Computed values

LAK gives Sn5S2SeTe2 [I4mm] a reflectance at 589 nm of 50.77 %, a refractive index at 589 nm of 3.892, an extinction coefficient at 589 nm of 2.773, a refractive index at 193 nm of 0.903 and an extinction coefficient at 193 nm of 1.854.
rev-vdW-DF2 gives 4Hc-TaSe2 [P63mc] a volume of 21.9 Å³ per atom. Measurements on it find a volume of 21.75 Å³/atom (diffraction).
SevenNet-0 (machine-learned potential) predicts that Y3Se2 [#166] has a volume of 26.5 Å³ per atom.
SOGGA gives Zn2Ni2PtIrTi2 [#115] a density of states within about 0.2 eV of the Fermi level of 0.612 states/eV per atom.